Computed values

Ga5PAs3Sb (Imm2) was studied in WC, where its calculated Eg (direct) equals 0.194 eV.
Within optPBE-vdW, Sc2SiGeS6 (R3) is found to have a calculated Eg (direct) of 1.375 eV.
Cd2ZnSe3 (Cmc21) was studied in GW (G0W0@r2SCAN), where its calculated Eg (direct) equals 1.762 eV. As measured, Cd2ZnSe3 (alloy, P63mc) has a band gap of 1.99 eV (295 K, photoluminescence).
Mg3V2O8 (Cmce) (+1% biaxial strain in the (100) plane) was studied in r2SCAN+rVV10, where its calculated Eg (direct) equals 3.717 eV. Experiment gives unstrained Mg3V2O8 (Cmce) an optical gap of 3.85 eV (fundamental absorption boundary, optical absorption).
rutile SnO2 (shear strain of +4.5% between the [100] and [001] directions) was studied in vdW-DF-C09, where its calculated Eg (direct) equals 0.283 eV. Experiment gives unstrained SnO2 (tetragonal, P42/mnm) a band gap of 3.6 eV.
BaHfN2 (P4/nmm) was studied in DFT-HSE06 (remark: doubtful: the pseudopotential, basis or grid may have caused an error), where its calculated Eg (direct) equals 1.994 eV. When BaHfN2 (P4/nmm) is measured, the smallest direct gap is 2.18 eV (298 K, diffuse reflectance).
Cd3Zn2Te5 (I-4m2) was studied in r2SCAN+rVV10, where its calculated Eg (direct) equals 1.326 eV. When Zn0.40Cd0.60Te (alloy, F-43m) is measured, the band gap is 1.84 eV (film, 4.5 K, exciton photoluminescence plus binding energy).
Within DFT-r2SCAN, InNbO4 (Pnc2) (-1.2% biaxial strain in the (001) plane) is found to have a calculated Eg (direct) of 3.958 eV.
Within DFT-HSE06, Hg3Zn2Se2Te3 (Imm2) is found to have a calculated Eg (direct) of 0.346 eV and a hole eff. mass (directional harmonic avg.) of 0.089 m_e.
B3PSb2 (P3m1) was studied in HISS+SOC, where its calculated Eg (direct) equals 1.156 eV.
chalcopyrite ZnSnAs2 (I-42d) (under uniaxial strain of -2.4% in the [001] direction, other dimensions fixed) was studied in GW (G0W0@HSE06), where its calculated Eg (direct) equals 0.836 eV. In experiments on unstrained ZnSnAs2 (I-42d), the band gap is 0.73 eV.
Within DFT-HSE06, BaSnSeO6 (P312) is found to have a calculated Eg (direct) of 4.274 eV.
Within r2SCAN+D4, Al6PAs5 (C222) ((001)-plane biaxial strain: +0.75%) is found to have a calculated Eg (direct) of 1.714 eV.
Within DD-r2SCANH, Ba2SrCaTe4 (P2/m) is found to have a calculated Eg (direct) of 2.823 eV.
Within rVV10, GaBr2Cl (P1) is found to have a calculated Eg (direct) of 2.351 eV.
SnGe2Si5 (Pmm2) was studied in DFT-PBEsol, where its calculated Eg (direct) equals 0.291 eV.
MgTiIrAl (F-43m) ((001)-plane biaxial strain: +2.4%, cell clamped out of plane) was studied in DFT-HSE06, where its calculated Eg (direct) equals 1.719 eV.
Within BLYP, InAl3P3Sb (Pmm2) (+3% biaxial strain in the (001) plane, other dimensions held) is found to have a calculated Eg (direct) of 1.065 eV.
Within TASK, AlAsO4 (P3121) (+0.75% biaxial strain in the (0001) plane) is found to have a calculated Eg (direct) of 6.624 eV.
Cs2NaRhCl6 (Fm-3m) was studied in DFT-r2SCAN, where its calculated Eg (direct) equals 1.709 eV.
Within DFT-r2SCAN, TiIrCdAl (F-43m) is found to have a calculated Eg (direct) of 1.091 eV.
wurtzite-derived Mg2SbN3 was studied in TASK, where its calculated Eg (direct) equals 2.748 eV.
LiScRhSb (F-43m) was studied in DFT-HSE06, where its calculated Eg (direct) equals 1.530 eV and its hole eff. mass (directional harmonic avg.) equals 0.292 m_e.
w-BN (P63mc) (-4.5% uniaxial strain along [11-20]) was studied in MN15-L, where its calculated Eg (direct) equals 9.048 eV. Experiment gives BN (hexagonal (layered), P63/mmc) a smallest direct gap of 6.42 eV (film, 300 K, photocurrent excitation spectroscopy).